Simulation summary

SnSiGe2 (Pmm2), neutral Ge vacancy (site 3 of 6), 32-atom cell; r2SCAN; largest spin moment on one atom 0.000 μB
BaMnPtO6(11-20) surface (P312), 5.1 Å slab; PBEsol; largest spin moment on one atom 1.208 μB
Cs2IrFCl5(100) surface (I4mm), 10.7 Å slab; r2SCAN+D3(BJ); largest spin moment on one atom 0.572 μB
Cs2IrOCl5(001) surface (Cmcm), 8.6 Å slab; r2SCAN; largest spin moment on one atom 0.809 μB
VTeSe4 (C2/m), atomically thin sheet, number of layers: 4; HSE06+D3(BJ); largest spin moment on one atom 1.764 μB
Ga2V2O7(110) surface (C2/m), 9.7 Å slab; r2SCAN; largest spin moment on one atom 1.321 μB
SrRuTeO6 (P312); r2SCAN+rVV10; largest spin moment on one atom 1.296 μB
YCuF6 (R-3); LDA+U; largest spin moment on one atom 1.133 μB
Mg2MnO3 (Immm); optPBE-vdW; largest spin moment on one atom 4.341 μB
BaCuP2O7 (P-1); r2SCAN; largest spin moment on one atom 0.732 μB
Fe4Pd2Pt3 (Fmm2); r2SCAN+rVV10 (remark: doubtful: the cells may differ in a second way, such as a distortion that only some of them made, so their differences needn't come from the stated change); largest spin moment on one atom 3.296 μB
Ba2LaRuO6 (P-1); LDA (remark: not the ground state; doubtful: the moment doesn't fit the electron count, so bands are partly filled on this k-mesh); largest spin moment on one atom 1.658 μB [measured: ordered moment 1.96 μB (powder, for Ru, neutron diffraction)]
double perovskite Ba2HoTaO6; r2SCAN; largest spin moment on one atom 3.912 μB
MgZnVO4 (Imma); r2SCAN; largest spin moment on one atom 0.967 μB
Zn2CrAl3O8 (R-3m), lead substitutional on chromium (Pb_Cr), substitution level 1/4; PBEsol; largest spin moment on one atom 2.495 μB
ordered Cs0.5Rb0.5GdSe2 (P2/m); PBEsol; largest spin moment on one atom 6.940 μB; energy of mixing from RbGdSe2 and CsGdSe2 in the R-3m structure 4.775 meV/atom
InMnF3(100) surface (Ama2), 8.1 Å slab; HISS (remark: not the ground state; doubtful: the result may have an error that comes from the set-up or the analysis); largest spin moment on one atom 4.339 μB
VGe2O6(001) surface (C2/c), 10.4 Å slab; HSE06; largest spin moment on one atom 1.264 μB
double perovskite Ba2CoWO6; HSEsol; largest spin moment on one atom 2.721 μB [measured: ordered moment 2 μB (cubic double perovskite, rock-salt ordered, powder, for Co, 2 K, neutron diffraction)]
Cs2NaFeBr6 (I4/mmm); AM05+U (remark: not the ground state); largest spin moment on one atom 4.111 μB
Ni2P2O7(110) surface (C2/m), 9.9 Å slab; r2SCAN (remark: not the ground state); largest spin moment on one atom 1.733 μB
Rb2IrO2F4(110) surface (C2/m), 15.5 Å slab; r2SCAN; largest spin moment on one atom 0.362 μB
Na2SrCoO4(100) surface (I-4), 14.2 Å slab; r2SCAN+rVV10; largest spin moment on one atom 2.074 μB
MgCr3Fe2O8 (R3m), neutral iron vacancy (V_Fe) (4-fold site), 28-atom supercell; PBEsol; largest spin moment on one atom 3.567 μB